[MACE-MPA-0 (machine-learned potential)] NaAuCl₄ in C2/c: V/N = 29.1 A^3/atom [observed: NaAuCl4 (P21/c): volume 26.29 Å³/atom (diffraction)]